First-principles data

PBE run on B2 MgAu (space group Pm-3m) finished: volume = 18 Å³/atom; vs observed: volume 17.48 Å³/atom (diffraction)
MACE-MPA-0 (machine-learned potential) run on trigonal HfNbCrN3 (space group P3m1, No. 156) finished: volume = 10 Å³/atom
PET-MAD-S 1.6 (machine-learned potential) run on cubic In4SeS3 (space group Pm-3m, No. 221) finished: volume = 23 Å³/atom
r2SCAN run on Ga4P3N (space group Cm) finished: volume = 18 Å³/atom
PBE+D3(BJ) run on Bi2Te3 (space group R-3m) finished: volume = 34 Å³/atom; vs observed: volume 33.95 Å³/atom (diffraction)
r2SCAN+D4 run on trigonal CdMgZn4Se6 (space group P3m1, No. 156) finished: volume = 24 Å³/atom
PBEsol run on TaV3Zr4C4N4 (space group P3m1) finished: volume = 11 Å³/atom
PET-OMat-S (machine-learned potential) run on monoclinic AlCu (space group C2/m, No. 12) (remark: doubtful: it relaxed to a cell whose proportions differ from the given one's by over 8%) finished: volume = 13 Å³/atom